Computed values

LAK predicts that InO2S2Sb in Cmmm (remark: doubtful: it includes the strain energy of another functional's geometry) has a formation energy from the elements of -1.0 eV atom⁻¹.
r²SCAN predicts that BCdNaO3 in C2/c has an electron effective mass of 0.44 m0.
PBEsol gives AlB2 in P6/mmm (-3% biaxial strain in the (0001) plane) a V/N of 8 Å³/atom.
LAK predicts that FePdAgIn in F-43m (at 8 GPa) has a magnetization M of 0.8 μB/atom.
PBE predicts that Ga2AlP2As in P3m1 has an electron effective mass of 0.10 m0.
PBEsol gives FeCoPtNi in Pmmm (-1.5% uniaxial strain along [010]) a V/N of 12 Å³/atom.
SevenNet-0 (machine-learned potential) gives silver thiophosphate (Ag3PS4) in Pmn21 (+3.6% (001) biaxial strain, out-of-plane dimension fixed) a total energy per atom referenced to zero strain of 12.51 meV per atom and a mean in-plane normal stress in the tension-positive convention of 2.349 GPa.
WC gives GeO4Sn in P63 a computed energy gap of 2.5 eV.
PET-OMAD-S (machine-learned potential) gives MoN2Nb in P63/mmc a G_Hill of 211.3 GPa, a Hill-averaged Young's modulus of 518.9 GPa, an elastic tensor component C11 of 547.2 GPa, an elastic tensor component C12 of 180.7 GPa, an elastic tensor component C13 of 180.8 GPa and an elastic tensor component C33 of 697.9 GPa.
SevenNet-0 (machine-learned potential) predicts that AlN3Y2 in P63mc has a G_Hill of 34.74 GPa, a Hill-averaged Young's modulus of 95.46 GPa, an elastic tensor component C11 of 174.7 GPa, an elastic tensor component C12 of 105.8 GPa, an elastic tensor component C13 of 106.4 GPa and an elastic tensor component C33 of 152.2 GPa.
PET-MAD-S 1.6+D3(BJ) (machine-learned potential) gives lithium chloride (LiCl) in P63mc a lowest optical phonon frequency at Γ (imaginary shown as negative) of 67.74 cm^-1.
PBEsol gives Fe2Ni in C2/m (+0.5% isotropic strain within the (001) plane) a DOS near E_F (about ±0.2 eV) of 0.954 states/eV per atom, a degree of spin polarisation around E_F of -11.73 %, a maximum local spin moment of 2.472 μ_B, a total energy per atom referenced to zero strain of 0.353 meV per atom and a mean in-plane normal stress in the tension-positive convention of 0.992 GPa.
PET-MAD-S 1.6 (machine-learned potential) gives CN2VW2 in P3m1 a G_Hill of 181.7 GPa, a Hill-averaged Young's modulus of 454.5 GPa, an elastic tensor component C11 of 528.6 GPa, an elastic tensor component C12 of 180.6 GPa, an elastic tensor component C13 of 157.3 GPa and an elastic tensor component C33 of 704.7 GPa.
r²SCAN gives monoclinic ZrO2 in P21/c a computed lowest direct band-gap energy E_dir of 4.190 eV. In experiments on it, the smallest direct gap is 5.3 eV (monoclinic, electron energy loss spectroscopy).
LAK predicts that LaLuY2O6 in P3m1 has a computed lowest direct band-gap energy E_dir of 4.773 eV.
PBE gives AlBiGaO6Sc in R3 (remark: without LO-TO splitting) a highest phonon wavenumber at q = 0 (without LO–TO splitting) of 659 cm^-1.
PBE predicts that CoFe14Ni in Cmmm (remark: doubtful: it includes the strain energy of another functional's geometry) has a formation energy from the elements of 0.0 eV atom⁻¹.
PBEsol gives BaO6Pt2Sr in P-6m2 (at a pressure of 5 GPa) a V/N of 14 Å³/atom.
r²SCAN+rVV10 gives cubic boron arsenide in F-43m an electron effective mass of 0.28 m0.
PBEsol gives GePb2S3 in P3m1 a ρ_calc of 6.923 g/cc, a mean nearest-neighbor separation of 2.828 Å, a cell parameter a of 4.022 Å, a unit cell dimension c of 19.97 Å and an average nearest-neighbor distance at the 6-coordinate S site of 2.860 Å.
PBEsol predicts that CoIr2 in P-3m1 (+3% biaxial strain in the (0001) plane) has a cell parameter a of 2.743 Å, a unit cell dimension c of 6.260 Å, a ρ_calc of 18.05 g/cc, a mean nearest-neighbor separation of 2.566 Å, a shortest bond length from Co to its first coordination sphere of 2.566 Å and a first-shell Co bond distance (max.) of 2.743 Å.
PBEsol predicts that a sheet of GeSb2SeTe3 (uniaxial strain of -1% parallel to the shortest primitive vector) (remark: doubtful) has an ionization energy of 5.8 eV.
PET-OMAD-S (machine-learned potential) predicts that AsB4PSb2 in Cm has a lowest optical phonon frequency at Γ (imaginary shown as negative) of 102.0 cm^-1.
LDA predicts that Ba2PSbSe6 in Fm-3m (same cell size and shape as Ba2PSbS6) has a DOS near E_F (about ±0.2 eV) of 0.454 states/eV per atom.
PBE+D3(BJ) gives zinc metastannate (ZnSnO3) in R32 an elastic tensor component C13 of 92.92 GPa, an elastic tensor component C33 of 225.9 GPa, an elastic tensor component C44 of 49.17 GPa, a Poisson's ratio (Hill) of 0.342, a v_L (polycrystal) of 5.832 km s⁻¹ and a polycrystalline shear wave velocity of 2.855 km s⁻¹.
PET-OMat-S (machine-learned potential) gives Ga3Ge in Pm-3m a V/N of 19 Å³/atom.
PBE predicts that TiVO4 in Cm has a magnetization M of 0.2 μB/atom.
r²SCAN gives cubic strontium titanate (at a pressure of 4.5 GPa) a Poisson's ratio (Hill) of 0.242, a v_L (polycrystal) of 8.554 km s⁻¹, a polycrystalline shear wave velocity of 4.990 km s⁻¹ and a Debye temperature derived from elastic moduli of 726.7 K. Experimentally, SrTiO3 (Pm-3m) at ambient pressure has a Poisson's ratio of 0.237 and a Debye temperature of 490 K. Experimentally, SrTiO3 (perovskite, Pm-3m) has a longitudinal speed of sound of 8.03 km/s (isotropic aggregate value) and a transverse speed of sound of 4.77 km/s (isotropic aggregate value).
PBEsol gives HgS2Zn in Cm an electron effective mass of 0.07 m0.
LDA gives Hg2S4SeZn3 in R3m (remark: doubtful: it includes the strain energy of another functional's geometry) a formation energy from the elements of -0.6 eV atom⁻¹.
PBE predicts that Co2CuGe2 in Pmma has a V/N of 13 Å³/atom.
vdW-DF-cx predicts that MgO6Sn5 in P4mm (+1.5% isotropic strain within the (001) plane) has a computed energy gap of 0.7 eV.